Calculated properties

| formula | symmetry | case | method | remark | result | measured |
|---|---|---|---|---|---|---|
| 3R-MoSe₂ | #160 | two-dimensional structure, 2 ML | HSE06@PBE | - | calculated lowest direct band-gap energy E_dir 2.088 eV | bulk MoSe2 (P63/mmc): smallest direct gap = 1.47 eV (single crystal, optical absorption) |
| Sn₃SeTe₂(10-10) surface | #164 | d_slab = 11.3 Å | HSE06 | doubtful: the step to a band edge, which was taken from another method's bands, may not hold here | calculated E_gap 0.34 eV | - |
| ZrPtSi2 | Pmn21 | (100) surface, 8.2 Å film | PBE | - | E_surf 1.14 J/m² | - |
| Zn₂SeTe(11-20) surface | #160 | d_slab = 6.3 Å | GLLB-SC | - | calculated E_gap 2.95 eV | bulk ZnSe0.5Te0.5 (alloy, F-43m): band gap = 2.12 eV |
| GaNbS₂Se₂ | #6 | neutral vacancy on the Ga sublattice (VGa), supercell size: 24 atoms, reference: pure elements | r2SCAN | doubtful: it includes the strain energy of another functional's geometry | formation energy E_f 2.42 eV | - |
| GeSi₂N₄ | #9 | Sb substitutional on Si (SbSi) (site 2 of 2), 1 out of 8 | TASK | doubtful | net μ_spin per cell 1 μB | - |
| WSSe | #164 | two-dimensional structure, 1-layer | LDA | doubtful | valence band maximum below the vacuum level 5.74 eV | - |
| In₂Al₂S₅O(100) surface | #5 | d_slab = 13.6 Å | PBEsol | - | avg. NN distance rNN 2.216 Å; geometric slab thickness excluding atomic radii 12.21 Å; separation of the closest pair of atoms 1.898 Å | - |
| Ti₄Si₃Ge | #69 | neutral vacancy on the Si sublattice (VSi) (next to 2 Ge, 2 Si and 8 Ti), 32-atom supercell | PBEsol | - | density of states N(E) averaged over approximately EF ± 0.4 eV 0.690 states/eV per atom | - |
| Hf₂ZrTiO₈ (hafnium zirconium titanium oxide) | #82 | neutral Zr on the Hf site (ZrHf) (4-fold site), supercell size: 24 atoms, reference: pure elements | MACE-MPA-0 (machine-learned potential) | - | formation energy E_f 0.60 eV | - |
| AlBP2 | - | sheet | PBE | - | valence band maximum below the vacuum level 5.26 eV | - |
| GaAlSb2 | P-4m2 | - | HSE06@PBE | - | calculated E_gap 1.04 eV | - |
| intermetallic NbNiAl₂(100) surface | #119 | d_slab = 3.8 Å | PBEsol | - | E_surf 1.90 J/m² | - |
| B1 InN | - | - | PBE | doubtful | vL (polycrystal) 5.799 km/s; polycrystalline shear wave velocity 3.287 km/s; Debye temperature ΘD from the average sound velocity 463.0 K | InN (P63mc): Debye temperature = 660 K (calorimetric, fit over narrow temperature range, heat capacity Debye fit) |
| ZrVCoSi2 | I-4m2 | - | PET-OMat-S (machine-learned potential) | - | arithmetic mean of the Voigt and Reuss shear moduli 38.43 GPa; polycrystalline Young's modulus (Hill) 106.7 GPa; stiffness matrix element C11 176.2 GPa; stiffness matrix element C12 146.3 GPa; stiffness matrix element C13 137.6 GPa; stiffness matrix element C33 247.6 GPa | - |
| InGa₃Se₂S₂ | #156 | - | PBE+D3(BJ) | - | calculated E_gap 0.84 eV | - |
| MgH₄ZnO₄ | #10 | two-dimensional structure, 2 ML | LDA | - | cleavage energy 0.99 J/m² | - |
| Cd₄Mg₂S₃Se₃ | #164 | neutral vacancy on the Mg sublattice (VMg), 36-atom supercell | PBE | - | density of states N(E) averaged over approximately EF ± 0.4 eV 0.285 states/eV per atom | - |
| Heusler VCo₂Sn | - | - | PW91 | doubtful | density of states N(E) averaged over approximately EF ± 0.4 eV 0.857 states/eV per atom; spin polarization near the Fermi level 57.10 % | - |
| NbWSe₄ (niobium tungsten selenide) | #187 | As substitutional on Se (AsSe) (next to 3 W), 1 out of 16 | r²SCAN+D3(BJ) | - | a-axis lattice constant 3.388 Å; lattice parameter c 12.79 Å; mean dopant–neighbour distance over the 3 closest atoms 2.531 Å; relative change in mean atomic volume -0.310 % | - |
| Ga2CO | P3m1 | (11-20) surface, 6.6 Å film | PBEsol | - | E_surf 1.20 J/m² | - |
| MoPb2 | P6222 | (0001) surface, 7.6 Å film | LDA | doubtful: it includes the strain energy of another functional's geometry | E_surf 0.45 J/m² | - |
| HfTiO₄ (hafnium titanium oxide) | #18 | (010) surface plane, d_slab = 10.1 Å | PBEsol | - | avg. NN distance rNN 1.896 Å; geometric slab thickness excluding atomic radii 9.302 Å; separation of the closest pair of atoms 1.800 Å | - |
| FeB (iron boride) | - | (010)-oriented slab, ≈7-Å-thick layer | WC | - | net magnetic moment μ 0.70 μ_B/atom | - |
| W | Im-3m | (111) surface, 6.4 Å film | PBE | - | density of states N(E) averaged over approximately EF ± 0.2 eV 0.932 states/eV per atom | - |
| LuScNi₂Sb₂ (lutetium scandium nickel antimonide) | #160 | neutral Sc on the Lu site (ScLu), supercell size: 24 atoms, reference: pure elements | PBEsol | - | formation energy E_f -0.12 eV | - |
| Si₃C₂Ge | #119 | - | MACE-MPA-0 (machine-learned potential) | without LO-TO splitting | highest phonon wavenumber at q = 0 (without LO–TO splitting) 685 cm-1 | - |
| ε-Ti2N | P42/mnm | - | WC | - | density of states N(E) averaged over approximately EF ± 0.2 eV 0.496 states/eV per atom | - |
| t-ZrO₂(100) surface | - | d_slab = 9.0 Å | HSE06@PBE | - | conduction band minimum below the vacuum level 1.36 eV | ZrO2 (phase not stated): electron affinity = 2.5 eV |
| HfWVC₃ (hafnium tungsten vanadium carbide) | #156 | (11-20) surface plane, d_slab = 9.4 Å | PBE | - | vacuum work function 4.02 eV | - |
| ZrGeO₄(001) surface | #88 | d_slab = 5.3 Å | PBE | - | valence band maximum below the vacuum level 7.36 eV | - |
| hexagonal NiTe(11-20) surface | - | d_slab = 6.0 Å | LDA | - | vacuum work function 4.79 eV | - |